Task: estimate the PBEsol result for lanthanum-doped wurtzite GaN (33.3% of cation sites) ((0001) film, -3% biaxial strain, one Ga$_{32}$La$_{16}$N$_{48}$ SQS) (remark: not checked against measurements; functionals disagree widely).
Answer: electromechanical coupling kt² 0.0 %

Q: What does r2SCAN ΔSCF on r2SCAN+rVV10 geometries give for a C atom (in C4H11O2Si; bonded to 3 H and C) of the adsorbed product of the step O-Si(nPr)(OMe)2* + H2O → O-Si(nPr)(OH)(OMe)* + MeOH (earlier: Si(nPr)(OMe)3 binds at O-H and loses OMe as MeOH) on (101) surface of α-cristobalite SiO$_2$ with a single-silanol density of 4.9 nm⁻² (coverage 0.61 × 10¹⁴ cm⁻²) (remark: not checked against measurements; the product may have lower forms)?
A: The core-level C 1s binding-energy shift (relative to C bonded to 3 H and C in gaseous Si(nPr)(OMe)3) is -0.34 eV, the initial-state part of the C 1s shift (relative to C bonded to 3 H and C in gaseous Si(nPr)(OMe)3) is 0.37 eV and the final-state (screening) part of the C 1s shift (relative to C bonded to 3 H and C in gaseous Si(nPr)(OMe)3) is -0.71 eV.

Measurements on La2BiN (P4/nmm) find a = 4.806, c = 9.483 Å.
Q: What does r2SCAN give for La$_2$BiN in #129 (remark: without dispersion, so weakly bound layers or chains may lie too far apart)?
A: The lattice constant a is 4.833 Å and the lattice constant c is 9.562 Å.

Q: What does r2SCAN on r2SCAN+rVV10 geometries give for a C atom (in C2H5; bonded to 2 H and C, and to Ga of the surface) of reacted GaEt3 (split into C4H10Ga (on O) and C2H5 (on Ga)) on bare amorphous InGaZnO4 (coverage 0.86 per nm²) (remark: one small patch, and a learned potential made the glass; other products may be lower)?
A: The Bader charge of C (ground state) is -0.32 e, the Bader charge of C (with the core hole, counting its charge) is -1.20 e and the adsorbate's gain of Bader electrons with the core hole (which overstates the charge transfer) is 0.41.

Task: estimate the r2SCAN result for the Σ11 (113)[1-10] symmetric tilt grain boundary in rock-salt TiN.
Answer: shortest N-N distance 2.84 Å, shortest N-Ti distance 1.88 Å and shortest Ti-Ti distance 2.81 Å

Task: estimate the HSE06 result for the P$_{Si}$-F$_{C}$ complex in 4H-SiC in #186 (lowest-energy configuration for each charge state) (remark: it may have changed its form; not checked against measurements).
Answer: change in formation energy at -2% biaxial strain in the (001) plane (charge 0) -226 meV, change in formation energy at +2% biaxial strain in the (001) plane (charge 0) -638 meV and change in formation energy at -1% strain under uniaxial stress along [100] in the most favourable orientation (charge 0) -189 meV

Task: estimate the LC-ωPBE-D3(BJ)/SMD//B3LYP-D4 result for the breaking of the Si-N bond in a cluster model of SiCN, Si(OH)$_3$-NHCH$_3$, on reaction with HF$_2$⁻ in the aqueous phase (associative attack at 1 molar etchant, with 3 more water molecules included explicitly) (remark: this method missed its lab check; ωB97M-V's Si-N barriers are far below those from measured etch rates).
Answer: Gibbs energy barrier at 25 °C (largest rise from the reactants or any minimum reached first) 28.5 kJ/mol and log10 of the Eyring rate per bond in s⁻¹ (25 °C, 1 mol/L of etchant) 7.8

Q: What does PBEsol + Kubo-Greenwood give for chemical (antisite) disorder in PtSi in #62 (chemical long-range order 0.76 on a scale from 0 for random to 1 for ordered, stationary atoms, mean over directions) (remark: not checked against measurements; the perfect host distorts too; part may come from the host's own distortion; the lattice partly rebuilt itself on relaxing; a cell changed shape, which a film might not allow)?
A: The residual resistivity is 204 μΩ cm.

Task: estimate the rev-vdW-DF2 result for an ordered monolayer of the phosphonic acid C11H25O4P (R-PO(OH)2 → RPO3H* + H*, R = 11-hydroxyundecyl, H* on a surface anion) on ($\bar{1}$11) face of bare monoclinic HfO$_2$ (surface density 2.29 molecules per nm², 1 in each cell) (remark: this kind of calculation missed its lab check; such changes were mostly too negative; protons moved, so the layer isn't quite the equation's product).
Answer: change in work function on coating (the step in the vacuum level, with no band bending) -1.34 eV

Task: estimate the HSE06-D3(BJ) on r2SCAN+rVV10 geometries result for an antiparallel bilayer of Bi2Se3 on InSe midway between AbbA BaCbA and AbbA CbAcB stacking (stacking written from the bottom layer up, anion sites capitalized, lattice mismatch fully accommodated by strain) (remark: not checked against measurements; rough at this method's coarser settings).
Answer: electrostatic potential step (vacuum above minus below) 4.3 mV

Q: What does r2SCAN give for an O atom (bonded to 3 Ga at 1.84 to 2.01 Å) (the higher in coupling of 2 such) in Ga$_2$O$_3$ in the amorphous phase (quenched structure 3, no defects) (remark: such values missed their lab check; a learned potential made the glass)?
A: The quadrupole coupling C_Q of ¹⁷O is 6.08 MHz and the field-gradient asymmetry η is 0.54.

Q: What does optB88-vdW//PBE0-D3(BJ) give for the gas-phase reaction Al(CH3)2Cl → Al(CH3)Cl + CH3 (remark: not checked against measurements)?
A: The reaction enthalpy at 298 K is 324.6 kJ/mol.

Task: estimate the transition-state theory with Eckart tunneling on CCSD(T)//ωB97X-D3(BJ) result for the gas-phase insertion GeCl4 + SiF2 → GeCl3SiClF2 (remark: the same calculation in ωB97M-V missed its lab check on rates; may be far slower at low pressure; its basis overbinds saddles with such heavy atoms, so the barrier is probably too low).
Answer: log10 of the rate constant in cm³ molecule⁻¹ s⁻¹ (100 °C, high-pressure limit) -22.9, log10 of the rate constant in cm³ molecule⁻¹ s⁻¹ (200 °C, high-pressure limit) -21.0, log10 of the rate constant in cm³ molecule⁻¹ s⁻¹ (300 °C, high-pressure limit) -19.8 and log10 of the rate constant in cm³ molecule⁻¹ s⁻¹ (400 °C, high-pressure limit) -18.9

Q: What does r2SCAN give for a Ga atom (bonded to 4 O; 3.99 Å from the defect) at an O vacancy holding two H (charge +2; as one H on metal and a hydroxyl; the missing O was bonded to 3 In; nearest metals In at 2.0 Å, In at 2.2 Å, In at 2.2 Å, Ga at 3.0 Å and Zn at 3.1 Å) in amorphous In-Ga-Zn oxide (In:Ga:Zn = 4:2:3) (remark: such values missed their lab check; a learned potential made the glass)?
A: The quadrupole coupling C_Q of ⁷¹Ga is 24.4 MHz and the field-gradient asymmetry η is 0.29.

Task: estimate the r2SCAN result for an In atom (with a share of the trapped electrons; neighbours O at 2.07, 2.10 and 2.11 Å; nearest metal In at 2.86 Å; 4.0 Å from the defect) at an O vacancy holding one H (charge -1; as H on metal; the missing O was bonded to 1 In and 2 Ga; nearest metals Ga at 1.9 Å, In at 2.0 Å, Ga at 2.7 Å, Zn at 3.1 Å and Zn at 3.3 Å) in amorphous In-Ga-Zn oxide (In:Ga:Zn = 2:1:1) (remark: not checked against measurements; a learned potential made the glass; it may ionize in a larger cell; metals trap two of the electrons, and in HSE06 such forms are almost never as stable as charge +1; without the cell's charged background, about 0.2 eV higher per unit of positive charge; with the core hole its sign may differ).
Answer: initial-state In 1s binding-energy shift (relative to its element's mean in the defect-free film) 0.08 eV and initial-state In 1s binding-energy shift (relative to the same atom without the defect) -0.16 eV

Q: What does r2SCAN+rVV10 give for an isolated slab with 6 metal-atom layers built from bulk antipolar Pbca ZrO$_2$ in the (001) orientation (orientation given for a 10.1 × 5.3 × 5.1 Å bulk cell, each surface carrying 5 adsorbed H$_2$O per 53 Å²) (remark: not checked against measurements; some molecules are loosely bound and turn easily; sensitive to the arrangement of H)?
A: The mean cation Bader charge in cation layer 1 (counted from the face with the higher vacuum level) is 2.70 e, the mean cation Bader charge in cation layer 2 (counted from the face with the higher vacuum level) is 2.68 e, the mean cation Bader charge in cation layer 3 (counted from the face with the higher vacuum level) is 2.68 e, the mean cation Bader charge in cation layer 4 (counted from the face with the higher vacuum level) is 2.68 e, the mean cation Bader charge in cation layer 5 (counted from the face with the higher vacuum level) is 2.68 e and the mean cation Bader charge in cation layer 6 (counted from the face with the higher vacuum level) is 2.69 e.